Computed values

## PtIn5 (#140), (110) face, film thickness 3.5 Å
vdW-DF-C09 results
remark: doubtful: it includes the strain energy of another functional's geometry
surface energy: 0.86 J/m2

## BaMg2Ag2Ga2 (R-3m), In substituting for Ga, 1 in 8
r2SCAN meta-GGA results
substitution energy: 0.01 eV

## Ni5AuCo2 (#139)
r2SCAN meta-GGA results
density of states within about 0.4 eV of the Fermi level: 1.031 states/eV per atom
spin polarisation near the Fermi level: -70.58 %
largest spin moment on one atom: 2.047 μB

## Mg5Sc4 (I4/mmm), (100) surface, 9.4 Å film
DFT (PBEsol) results
surface energy: 1.09 J/m2

## ordered Mg0.4Zn0.6Se0.8Te0.2 (#160)
DD-r2SCANH results
theoretical widest gap near the Fermi level: 2.085 eV
theoretical gap between filled and empty levels: 2.085 eV

## alpha-quartz GeO2, Zn on the Ge site, 1 out of 9
DFT-LDA results
net spin moment of the cell: 2 μB
largest spin moment on one atom: 0.285 μB

## ordered AlP0.5As0.5 (#146), Ge on the Al site (site 3 of 4), 1 out of 16
DFT-LDA results
remark: doubtful: it includes the strain energy of another functional's geometry
substitution energy: 1.32 eV

## SrNi2Ga2, (101)-oriented slab, thickness ≈ 12 Å, indices referred to the ordered cell, Al substituted for the outermost Ga
DFT (PBEsol) results
mean distance to the nearest neighbour: 2.449 Å
height between the outermost atoms: 10.55 Å
distance from a replaced site to the nearest atom of the rest of the film: 2.282 Å

## ScIrO4 (P21/c)
optPBE-vdW results
remark: doubtful: it includes the strain energy of another functional's geometry
energy of formation: -2.06 eV/atom

## ThCl4 (I41/a), (100) surface, 6.4 Å film
r2SCAN+D4 results
remark: doubtful: the cells may differ in a second way, such as a distortion that only some of them made, so their differences needn't come from the stated change
surface energy: 0.20 J/m2

## RuSn (#221), (110) face, film thickness 18.1 Å
r2SCAN meta-GGA results
mean distance to the nearest neighbour: 2.718 Å
distance between the film's outermost nuclei: 16.20 Å
shortest distance between two atoms: 2.635 Å

## WPtNi2 (#119), (100) face, film thickness 7.3 Å
DFT-LDA results
remark: doubtful: it includes the strain energy of another functional's geometry
surface energy: 3.09 J/m2

## Ti2MoCr3 (#123)
MACE-MPA-0 (machine-learned potential) results
elastic constant C44: 28.51 GPa
Poisson's ratio (Hill average): 0.369
longitudinal speed of sound in a polycrystal: 6.037 km/s
transverse speed of sound in a polycrystal: 2.747 km/s
elastic Debye temperature: 381.7 K

## ScPdAg (#107), Pt on the Pd site, 1 out of 9
DFT-LDA results
density of states within about 0.4 eV of the Fermi level: 0.543 states/eV per atom

## Ca2ZrO4 (Pbam), (100) surface, 5.7 Å film
HISS results
electron affinity: 2.82 eV

## ordered Ta0.5Nb2.5Cd2 (#65)
r2SCAN meta-GGA results
mean distance from Nb to its 8 nearest neighbours: 2.873 Å

## MgGa2Se4 (#111)
HSE06 hybrid DFT results
volume: 25.5 Å³/atom

## SrCrO4 (#88)
M06-SX results
theoretical widest gap near the Fermi level: 4.415 eV
theoretical gap between filled and empty levels: 4.415 eV
measured: SrCrO4 (P21/c): band gap = 2.44 eV (powder, UV-visible diffuse reflectance)

## ordered Sr0.8Ca0.2S (#139), (100) face, film thickness 6.3 Å
BLYP results
remark: doubtful: it includes the strain energy of another functional's geometry
surface energy: 0.78 J/m2

## CoTeO3 (#62), (001) face, film thickness 10.5 Å
HSE06 hybrid DFT results
remark: not the ground state
net moment: 0.60 μB/atom

## Pb2SnS2Se (#6), As on the S site (site 4 of 4), 1 out of 8
r2SCAN meta-GGA results
lattice constant a: 5.968 Å
lattice constant b: 6.007 Å
lattice constant c: 9.513 Å
mean distance from the doped site to its 6 nearest neighbours: 2.972 Å
change in volume per atom: -1.411 %

## Hf4Nb2Al3C3 (C2/c), neutral H interstitial, 24-atom cell, from the pure elements
optB88-vdW results
remark: doubtful: it includes the strain energy of another functional's geometry
defect formation energy: -0.52 eV

## VMoO5 (#8), N on the O site (next to 1 Mo), 1 out of 20
r2SCAN meta-GGA results
lattice constant a: 9.436 Å
lattice constant b: 3.693 Å
lattice constant c: 6.388 Å
mean distance from the doped site to its nearest neighbour: 1.713 Å
change in volume per atom: 0.233 %

## SrSnO3 (#74), Re on the Sr site, 1 out of 8
HSE06 hybrid DFT results
remark: doubtful: the moment doesn't fit the electron count, so bands are partly filled on this k-mesh
theoretical widest gap near the Fermi level: 1.203 eV
theoretical gap between filled and empty levels: 0.000 eV
net spin moment of the cell: 3.25 μB
largest spin moment on one atom: 2.244 μB
measured: undoped SrSnO3 (Pnma): optical gap = 4.1 eV (roughly, an indirect gap, at an unstated temperature)